First-principles data

Formula & Space group & System & Method & Remark & Volume [Å³ per atom] & experimental value \\
\hline
SnCdAg$_{2}$S$_{2}$Se$_{2}$ & Aem2 & - & PET-MAD-S 1.6 (machine-learned potential) & - & 27 & - \\
L12 FePt3 & Pm-3m & -0.8% biaxial strain in the (001) plane & SCAN+rVV10 & not the ground state & 14 & unstrained FePt3 (Pm-3m): volume 14.42 Å³/atom (diffraction) \\
NiPd$_{2}$Fe & I4/mmm & - & PET-OMat-S (machine-learned potential) & - & 13 & - \\
SiSe$_{2}$ & C222$_{1}$ & - & TPSS & - & 30 & SiSe2 (Ibam): volume 28.28 Å³/atom (diffraction) \\
WMo$_{2}$Nb$_{3}$C$_{2}$N$_{4}$ & Cm & - & HSE06 hybrid DFT & - & 10 & - \\
Hf3S2Te4 & P3m1 & - & rev-vdW-DF2 & - & 27 & - \\
SrNaSb & P6$_{3}$/mmc & - & rSCAN & - & 32 & - \\
PdCaPO$_{6}$ & P312 & - & HSE06 hybrid DFT & - & 11 & - \\
C$_{4}$H$_{8}$CuN$_{2}$O$_{4}$ & P2$_{1}$/c & at 4 GPa & rVV10 & - & 7 & C4H8CuN2O4 (P21/c) at ambient pressure: volume 8.43 Å³/atom (298 K, diffraction) \\
Cu$_{3}$Se$_{2}$ & R32 & - & SCAN+rVV10 & - & 16 & Cu3Se2 (P-421m): volume 17.54 Å³/atom (diffraction) \\
MoZrCN & P3m1 & - & r2SCAN meta-GGA & - & 12 & - \\
MoCo4Al5 & P4/mmm & - & MACE-MPA-0 (machine-learned potential) & - & 12 & - \\